formula; space group; system; expt.; functional; remark; volume [Å³ per atom]
chalcopyrite ZnGeP2; I-42d, #122; -; volume = 20.05 Å³/atom (diffraction); PET-MAD-S 1.6 (machine-learned potential); -; 20.0
Ca2CuAl3; R-3m, #166; -; -; r²SCAN; -; 20.0
WNi6Zn; P4/mmm, #123; -; -; PET-OMat-S (machine-learned potential); -; 11.6
ordered Ga0.75Al0.25As; Cm, #8; -; -; r²SCAN; -; 23.2
GdCu2In; Fm-3m; -; volume = 18.32 Å³/atom (diffraction); GGA-PBEsol; -; 17.8
Ti3WPd2; Cmmm, #65; P = 3 GPa; -; r²SCAN; -; 15.3
CoCuSn2; I-4m2, #119; -; -; LDA; -; 15.8
Nb3W2Mo2; R-3m, #166; -; -; SG4; -; 16.2
RbAu2PSe4; I222, #23; P = 1.5 GPa; -; HSE06; -; 28.1
ordered Hg0.4Zn0.6S0.4Te0.6; Imm2, #44; -; -; HSE06; -; 27.5
LiSr2NS; P4/mmm, #123; -; -; LDA; -; 19.6
Mg2ScPd2; C2/m; +1.6% uniaxial strain along [001]; -; HISS+SOC; doubtful: it relaxed to a cell whose proportions differ from the given one's by over 8%; 17.8
Mg2Co3Ga; R-3m, #166; biaxial ε_∥ = +1%, (0001) plane; -; SevenNet-l3i5 (machine-learned potential); -; 14.2
rock-salt ZrN; Fm-3m, #225; biaxial ε_∥ = -2.4%, (111) plane; unstrained ZrN (Fm-3m): volume = 11.99 Å³/atom (diffraction); r2SCAN-L; -; 11.8
MgScZnPt; P4mm, #99; -; -; GGA-PBEsol; -; 17.1
rock-salt ScN; Fm-3m, #225; uniaxial strain ∥ [111]: +3%; unstrained ScN (Fm-3m): volume = 10.94 Å³/atom (diffraction); HSE06; -; 11.5